| compound | symmetry | system | theory | remark | result | measured |
|---|---|---|---|---|---|---|
| GaAgMg<sub>2</sub>Te<sub>4</sub> | #121 | - | ωB97X | - | calculated width of the largest electronic gap close to E<sub>F</sub> 6.460 eV; calculated gap between the highest occupied and lowest unoccupied levels 6.460 eV | - |
| Sn<sub>2</sub>HfGeO<sub>8</sub> | #8 | Hf<sub>Sn</sub><sup>0</sup> (site 1 of 2), supercell size: 36 atoms | TASK | - | calculated width of the largest electronic gap close to E<sub>F</sub> 4.341 eV; calculated gap between the highest occupied and lowest unoccupied levels 4.341 eV | - |
| Ta<sub>2</sub>ZnSO<sub>5</sub> | #1 | dopant pair: middle | hybrid DFT (HSE06) | - | calculated width of the largest electronic gap close to E<sub>F</sub> 3.713 eV; calculated gap between the highest occupied and lowest unoccupied levels 3.713 eV | - |
| KTlO2 | R-3m | - | WC | - | calculated width of the largest electronic gap close to E<sub>F</sub> 0.950 eV; calculated gap between the highest occupied and lowest unoccupied levels 0.950 eV | - |
| Tl<sub>2</sub>BaS<sub>2</sub> | #166 | - | DFT (LDA) | - | calculated width of the largest electronic gap close to E<sub>F</sub> 1.545 eV; calculated gap between the highest occupied and lowest unoccupied levels 1.545 eV | - |
| GeBi2Te4 | R-3m | - | revPBE0 | - | calculated width of the largest electronic gap close to E<sub>F</sub> 1.558 eV; calculated gap between the highest occupied and lowest unoccupied levels 1.558 eV | band gap = 0.19 eV (trigonal) |
| Al2O3 | Pbcn | Er substituting for Al, 1 in 16 | hybrid DFT (HSE06) | doubtful | calculated width of the largest electronic gap close to E<sub>F</sub> 6.872 eV | undoped Al2O3 (sapphire, R-3c): band gap = 9.0 eV |
| Al<sub>3</sub>InAs<sub>3</sub>Sb | #156 | - | GW (G0W0@r2SCAN) | - | calculated width of the largest electronic gap close to E<sub>F</sub> 1.296 eV; calculated gap between the highest occupied and lowest unoccupied levels 1.296 eV | - |
| 2H-WS<sub>2</sub> | - | S<sub>i</sub><sup>0</sup>, supercell size: 24 atoms | B3LYP | doubtful: the cells may differ in a second way, such as a distortion that only some of them made, so their differences needn't come from the stated change | calculated width of the largest electronic gap close to E<sub>F</sub> 1.758 eV; calculated gap between the highest occupied and lowest unoccupied levels 1.758 eV | undoped WS2 (P63/mmc): band gap = 1.4 eV (bulk, indirect) |
| BeTe | #216 | Ir<sub>Be</sub>, on 1 of 27 sublattice sites | DD-r2SCANH | doubtful | calculated width of the largest electronic gap close to E<sub>F</sub> 1.213 eV | undoped BeTe (F-43m): band gap = 2.8 eV (indirect) |
| Zn<sub>3</sub>HgTe<sub>4</sub> | #25 | Br<sub>Te</sub> (next to 2 Hg and 2 Zn), on 1 of 16 sublattice sites | hybrid DFT (HSE06) | - | calculated width of the largest electronic gap close to E<sub>F</sub> 1.413 eV; calculated gap between the highest occupied and lowest unoccupied levels 0.000 eV | - |
| Al<sub>4</sub>PAsSb<sub>2</sub> | #38 | - | DD-r2SCANH | - | calculated width of the largest electronic gap close to E<sub>F</sub> 1.486 eV; calculated gap between the highest occupied and lowest unoccupied levels 1.486 eV | - |
| VNiO<sub>4</sub> | #15 | Va<sub>O</sub><sup>0</sup> (3-fold site), supercell size: 36 atoms | hybrid DFT (HSE06) | - | calculated width of the largest electronic gap close to E<sub>F</sub> 0.950 eV; calculated gap between the highest occupied and lowest unoccupied levels 0.950 eV; total magnetic moment per cell 8 μB; largest atomic spin magnetic moment 1.580 μB | - |
| SnZnCu<sub>2</sub>S<sub>4</sub> | #31 | Nb<sub>Sn</sub>, on 1 of 4 sublattice sites | GW (G0W0@r2SCAN) | - | calculated width of the largest electronic gap close to E<sub>F</sub> 0.564 eV | - |
| FeRbS<sub>2</sub>O<sub>8</sub> | #147 | F<sub>O</sub> (4-fold site), on 1 of 24 sublattice sites | OFR2 | not the ground state | calculated width of the largest electronic gap close to E<sub>F</sub> 1.255 eV; calculated gap between the highest occupied and lowest unoccupied levels 0.000 eV | - |
| scheelite-type ScVO4 | I41/a | Ru substituting for Sc, 1 in 10 | r2SCAN+D3(BJ)-ATM | - | calculated width of the largest electronic gap close to E<sub>F</sub> 0.695 eV; calculated gap between the highest occupied and lowest unoccupied levels 0.695 eV | undoped ScVO4 (I41/amd): optical gap = 3.49 eV (77 K, lowest band of the luminescence excitation spectrum) |
| Al<sub>3</sub>Ga<sub>2</sub>PAs<sub>4</sub> | #160 | - | DFT-PBEsol | - | calculated width of the largest electronic gap close to E<sub>F</sub> 1.103 eV; calculated gap between the highest occupied and lowest unoccupied levels 1.103 eV | - |
| Al<sub>4</sub>As<sub>3</sub>Sb | #38 | Sn<sub>Sb</sub>, on 1 of 4 sublattice sites | hybrid DFT (HSE06) | - | calculated width of the largest electronic gap close to E<sub>F</sub> 0.681 eV; calculated gap between the highest occupied and lowest unoccupied levels 0.000 eV | - |
| ilmenite NbLiO<sub>3</sub> | - | B<sub>Li</sub>, dopant: B, 12.5% | sX-LDA | - | calculated width of the largest electronic gap close to E<sub>F</sub> 4.552 eV; calculated gap between the highest occupied and lowest unoccupied levels 0.514 eV | undoped NbLiO3 (R3c): band gap = 4.0 eV (approximate value) |
| AlGa<sub>3</sub>N<sub>4</sub> | #156 | C<sub>N</sub> (site 8 of 8), dopant: C, 4.17% | PBEsol0 | doubtful: a hybrid seldom loses a moment, so this one has probably kept a false state from its start | calculated width of the largest electronic gap close to E<sub>F</sub> 3.288 eV; calculated gap between the highest occupied and lowest unoccupied levels 0.000 eV; total magnetic moment per cell 0.000 μB; largest atomic spin magnetic moment 0.000 μB | Al0.25Ga0.75N (alloy): optical gap = 4.2 eV (film, nanostructure, 10 K, approximate absorption edge, waveguide layer in GaN quantum dot heterostructure, photoluminescence excitation) |
| Cs2NaBiCl6 | Fm-3m | Se substituting for Cl, 1 in 18 | DFT (r2SCAN) | - | calculated width of the largest electronic gap close to E<sub>F</sub> 3.309 eV | undoped Cs2NaBiCl6 (Fm-3m): optical gap = 3.42 eV (UV-vis absorption) |
| Zn<sub>5</sub>HgSe<sub>3</sub>Te<sub>3</sub> | #8 | Va<sub>Se</sub><sup>0</sup> (next to 2 Hg and 2 Zn), supercell size: 36 atoms | DD-RSH-CAM | - | calculated width of the largest electronic gap close to E<sub>F</sub> 1.992 eV; calculated gap between the highest occupied and lowest unoccupied levels 1.992 eV | - |
| Ge<sub>3</sub>Si<sub>2</sub> | #15 | Ge<sub>Si</sub><sup>0</sup> (next to 4 Ge), supercell size: 50 atoms | hybrid DFT (HSE06) | - | calculated width of the largest electronic gap close to E<sub>F</sub> 0.970 eV; calculated gap between the highest occupied and lowest unoccupied levels 0.970 eV | Si0.4Ge0.6 (alloy, amorphous): optical gap = 1.53 eV (film, hydrogenated (about 10 at.% H), E04 gap (absorption 10^4 cm-1), photothermal deflection spectroscopy) |
| lithium niobate-type TiMgO<sub>3</sub> | - | W<sub>Mg</sub>, on 1 of 8 sublattice sites | DD-RSH-CAM | - | calculated width of the largest electronic gap close to E<sub>F</sub> 3.031 eV; calculated gap between the highest occupied and lowest unoccupied levels 2.974 eV; total magnetic moment per cell 2 μB | undoped TiMgO3 (R-3): band gap = 3.7 eV (298 K) |